Simulation summary

| compound | space group | theory | remark | result | experimental value |
|---|---|---|---|---|---|
| orthorhombic AuMg<sub>2</sub> | Pnma | r2SCAN | - | phonon cut-off frequency ν<sub>max</sub> 292 1/cm | - |
| DyRh4B4 | P42/nmc | r2SCAN | - | phonon cut-off frequency ν<sub>max</sub> 758 1/cm; phonon band center 289 1/cm; Debye temperature from the mean lattice vibrational frequency 555 K; maximum phonon gap 147 1/cm; vibrational zero-point energy 53.8 meV per atom; specific heat capacity at constant volume c<sub>V</sub> (T = 298 K) 0.300 J/g·K | - |
| orthorhombic Cu<sub>2</sub>Nd<sub>2</sub>O<sub>5</sub> | Pbam | r2SCAN | - | phonon cut-off frequency ν<sub>max</sub> 715 1/cm; highest zone-center longitudinal optical phonon frequency 715 1/cm; phonon band center 289 1/cm; Debye temperature from the mean lattice vibrational frequency 555 K; maximum phonon gap 40 1/cm; vibrational zero-point energy 53.8 meV per atom | - |
| orthorhombic Mg<sub>2</sub>GeSiN<sub>4</sub> | Pmn2<sub>1</sub> | r2SCAN | - | phonon cut-off frequency ν<sub>max</sub> 959 1/cm; highest zone-center longitudinal optical phonon frequency 959 1/cm; phonon band center 488 1/cm; Debye temperature from the mean lattice vibrational frequency 936 K; maximum phonon gap 0 1/cm; vibrational zero-point energy 90.7 meV per atom | - |
| K3Tm(PO4)2 | P21/m | r2SCAN | - | phonon cut-off frequency ν<sub>max</sub> 1136 1/cm; highest zone-center longitudinal optical phonon frequency 1136 1/cm; phonon band center 410 1/cm; Debye temperature from the mean lattice vibrational frequency 787 K; maximum phonon gap 314 1/cm; vibrational zero-point energy 76.3 meV per atom | - |
| Ba2Sb | I4/mmm | r²SCAN+rVV10 | - | phonon cut-off frequency ν<sub>max</sub> 115 1/cm; phonon band center 70 1/cm; Debye temperature from the mean lattice vibrational frequency 133 K; maximum phonon gap 0 1/cm; vibrational zero-point energy 12.9 meV per atom; specific heat capacity at constant volume c<sub>V</sub> (T = 298 K) 0.187 J/g·K | - |
| CuAlGeS4 | I-4 | r2SCAN | - | phonon cut-off frequency ν<sub>max</sub> 468 1/cm; highest zone-center longitudinal optical phonon frequency 468 1/cm; phonon band center 246 1/cm; Debye temperature from the mean lattice vibrational frequency 471 K; maximum phonon gap 37 1/cm; vibrational zero-point energy 45.7 meV per atom | - |
| T′-Ni<sub>3</sub>La<sub>4</sub>O<sub>8</sub> | - | r²SCAN+U | - | phonon cut-off frequency ν<sub>max</sub> 601 1/cm; highest zone-center longitudinal optical phonon frequency 571 1/cm; phonon band center 265 1/cm; Debye temperature from the mean lattice vibrational frequency 508 K; maximum phonon gap 0 1/cm; vibrational zero-point energy 49.3 meV per atom | - |
| hexagonal Mo<sub>3</sub>Zn<sub>2</sub>O<sub>8</sub> | P6<sub>3</sub>mc | r²SCAN+U | - | phonon cut-off frequency ν<sub>max</sub> 848 1/cm; phonon band center 388 1/cm; Debye temperature from the mean lattice vibrational frequency 744 K; maximum phonon gap 75 1/cm; vibrational zero-point energy 72.1 meV per atom; specific heat capacity at constant volume c<sub>V</sub> (T = 298 K) 0.438 J/g·K | - |
| half-Heusler BiRhTi | - | r2SCAN | - | phonon cut-off frequency ν<sub>max</sub> 257 1/cm; highest zone-center longitudinal optical phonon frequency 251 1/cm; phonon band center 161 1/cm; Debye temperature from the mean lattice vibrational frequency 309 K; maximum phonon gap 40 1/cm; vibrational zero-point energy 30.0 meV per atom | - |
| okayamalite (Ca<sub>2</sub>SiB<sub>2</sub>O<sub>7</sub>) | - | r2SCAN | - | phonon cut-off frequency ν<sub>max</sub> 1345 1/cm; highest zone-center longitudinal optical phonon frequency 1343 1/cm; phonon band center 530 1/cm; Debye temperature from the mean lattice vibrational frequency 1017 K; maximum phonon gap 61 1/cm; vibrational zero-point energy 98.6 meV per atom | - |
| beryl (Al<sub>2</sub>Be<sub>3</sub>Si<sub>6</sub>O<sub>18</sub>) | - | r2SCAN | - | phonon cut-off frequency ν<sub>max</sub> 1296 1/cm; highest zone-center longitudinal optical phonon frequency 1296 1/cm; phonon band center 560 1/cm; Debye temperature from the mean lattice vibrational frequency 1075 K; maximum phonon gap 43 1/cm; vibrational zero-point energy 104.2 meV per atom | Debye temperature 799 K (from elastic constants, measured elastic constants) |
| scheelite-type TcNaO<sub>4</sub> | - | r2SCAN | - | phonon cut-off frequency ν<sub>max</sub> 966 1/cm; highest zone-center longitudinal optical phonon frequency 966 1/cm; phonon band center 366 1/cm; Debye temperature from the mean lattice vibrational frequency 702 K; maximum phonon gap 480 1/cm; vibrational zero-point energy 68.0 meV per atom | - |
| tetragonal VTaTiO<sub>6</sub> | P4<sub>2</sub>nm | r²SCAN+U | - | phonon cut-off frequency ν<sub>max</sub> 843 1/cm; phonon band center 372 1/cm; Debye temperature from the mean lattice vibrational frequency 715 K; maximum phonon gap 32 1/cm; vibrational zero-point energy 69.3 meV per atom; specific heat capacity at constant volume c<sub>V</sub> (T = 298 K) 0.450 J/g·K | - |
| monoclinic V<sub>3</sub>Mg<sub>2</sub>O<sub>8</sub> | C2/m | r²SCAN+U | - | phonon cut-off frequency ν<sub>max</sub> 790 1/cm; highest zone-center longitudinal optical phonon frequency 790 1/cm; phonon band center 396 1/cm; Debye temperature from the mean lattice vibrational frequency 759 K; maximum phonon gap 0 1/cm; vibrational zero-point energy 73.6 meV per atom | - |
| FeN | F-43m | r2SCAN | may be too low, without LO-TO splitting | phonon cut-off frequency ν<sub>max</sub> 616 1/cm | - |
| hexagonal AgLa<sub>3</sub>SiSe<sub>7</sub> | P6<sub>3</sub> | r2SCAN | - | phonon cut-off frequency ν<sub>max</sub> 450 1/cm; highest zone-center longitudinal optical phonon frequency 447 1/cm; phonon band center 144 1/cm; Debye temperature from the mean lattice vibrational frequency 277 K; maximum phonon gap 168 1/cm; vibrational zero-point energy 26.9 meV per atom | - |
| Co2(OH)3Br | C2/m | r²SCAN+U | - | phonon cut-off frequency ν<sub>max</sub> 3723 1/cm; highest zone-center longitudinal optical phonon frequency 3723 1/cm; phonon band center 751 1/cm; Debye temperature from the mean lattice vibrational frequency 1441 K; maximum phonon gap 2804 1/cm; vibrational zero-point energy 139.7 meV per atom | - |
| rhombohedral La<sub>3</sub>Ca<sub>2</sub>Sb<sub>3</sub>O<sub>14</sub> | R-3m | r2SCAN | - | phonon cut-off frequency ν<sub>max</sub> 754 1/cm; phonon band center 338 1/cm; Debye temperature from the mean lattice vibrational frequency 649 K; maximum phonon gap 27 1/cm; vibrational zero-point energy 62.9 meV per atom; specific heat capacity at constant volume c<sub>V</sub> (T = 298 K) 0.396 J/g·K | - |
| Li3AlBi2 | Ibam | r2SCAN | may be too low, without LO-TO splitting | phonon cut-off frequency ν<sub>max</sub> 371 1/cm | - |
| monoclinic Zr<sub>2</sub>CrBa<sub>3</sub>O<sub>9</sub> | C2/m | r²SCAN+U | - | phonon cut-off frequency ν<sub>max</sub> 790 1/cm; highest zone-center longitudinal optical phonon frequency 787 1/cm; phonon band center 299 1/cm; Debye temperature from the mean lattice vibrational frequency 573 K; maximum phonon gap 102 1/cm; vibrational zero-point energy 55.5 meV per atom | - |
| RbClO3 | R3m | r2SCAN | - | phonon cut-off frequency ν<sub>max</sub> 1021 1/cm; highest zone-center longitudinal optical phonon frequency 1021 1/cm; phonon band center 356 1/cm; Debye temperature from the mean lattice vibrational frequency 684 K; maximum phonon gap 325 1/cm; vibrational zero-point energy 66.3 meV per atom | - |
| LiZrNiGa | F-43m | r2SCAN | - | phonon cut-off frequency ν<sub>max</sub> 450 1/cm; highest zone-center longitudinal optical phonon frequency 444 1/cm; phonon band center 236 1/cm; Debye temperature from the mean lattice vibrational frequency 453 K; maximum phonon gap 184 1/cm; vibrational zero-point energy 43.9 meV per atom | - |
| orthorhombic AuKO<sub>2</sub> | Pmmm | r2SCAN | - | phonon cut-off frequency ν<sub>max</sub> 676 1/cm; highest zone-center longitudinal optical phonon frequency 676 1/cm; phonon band center 287 1/cm; Debye temperature from the mean lattice vibrational frequency 551 K; maximum phonon gap 155 1/cm; vibrational zero-point energy 53.4 meV per atom | - |
| cubic In<sub>5</sub>AgO<sub>8</sub> | F-43m | r2SCAN | may be too low, without LO-TO splitting | phonon cut-off frequency ν<sub>max</sub> 592 1/cm | - |
| Gd3ScO6 | Cmc21 | r2SCAN | - | phonon cut-off frequency ν<sub>max</sub> 685 1/cm; highest zone-center longitudinal optical phonon frequency 671 1/cm; phonon band center 306 1/cm; Debye temperature from the mean lattice vibrational frequency 587 K; maximum phonon gap 0 1/cm; vibrational zero-point energy 56.9 meV per atom | - |
| orthorhombic Ga₄CaBaO₈ | #44 | r2SCAN | - | phonon cut-off frequency ν<sub>max</sub> 807 1/cm; highest zone-center longitudinal optical phonon frequency 807 1/cm; phonon band center 348 1/cm; Debye temperature from the mean lattice vibrational frequency 667 K; maximum phonon gap 29 1/cm; vibrational zero-point energy 64.6 meV per atom | - |
| monoclinic SrVO<sub>5</sub>P | C2/c | r²SCAN+U | - | phonon cut-off frequency ν<sub>max</sub> 1091 1/cm; highest zone-center longitudinal optical phonon frequency 1088 1/cm; phonon band center 436 1/cm; Debye temperature from the mean lattice vibrational frequency 836 K; maximum phonon gap 219 1/cm; vibrational zero-point energy 81.1 meV per atom | - |
| tetragonal MnCa<sub>4</sub>O<sub>5</sub> | I4/m | r²SCAN+U | - | phonon cut-off frequency ν<sub>max</sub> 558 1/cm; phonon band center 287 1/cm; Debye temperature from the mean lattice vibrational frequency 551 K; maximum phonon gap 0 1/cm; vibrational zero-point energy 53.4 meV per atom; specific heat capacity at constant volume c<sub>V</sub> (T = 298 K) 0.711 J/g·K | - |
| monoclinic C<sub>6</sub>H<sub>4</sub>Cl<sub>2</sub>MnN<sub>2</sub> | P2<sub>1</sub>/c | r²SCAN+rVV10 | - | phonon cut-off frequency ν<sub>max</sub> 3220 1/cm; phonon band center 897 1/cm; Debye temperature from the mean lattice vibrational frequency 1721 K; maximum phonon gap 875 1/cm; vibrational zero-point energy 166.8 meV per atom; specific heat capacity at constant volume c<sub>V</sub> (T = 298 K) 0.813 J/g·K | - |
| KAu(IO3)4 | P1 | r2SCAN | - | phonon cut-off frequency ν<sub>max</sub> 830 1/cm; highest zone-center longitudinal optical phonon frequency 830 1/cm; phonon band center 332 1/cm; Debye temperature from the mean lattice vibrational frequency 637 K; maximum phonon gap 130 1/cm; vibrational zero-point energy 61.7 meV per atom | - |
| Bi3TiNbO9 | P21 | r2SCAN | - | phonon cut-off frequency ν<sub>max</sub> 829 1/cm; phonon band center 311 1/cm; Debye temperature from the mean lattice vibrational frequency 597 K; maximum phonon gap 14 1/cm; vibrational zero-point energy 57.9 meV per atom; specific heat capacity at constant volume c<sub>V</sub> (T = 298 K) 0.308 J/g·K | - |